Within PBE+D3(BJ), WSSe (P-6m2) (-3% biaxial strain in (0001), no Poisson relaxation) (remark: without LO-TO splitting) is found to have a highest optical phonon frequency at Γ of 439 1/cm. Experiment gives WSSe (Janus 2H-type monolayer, P3m1) a highest zone-centre phonon of 423 cm⁻¹ (monolayer, 10 K, Raman).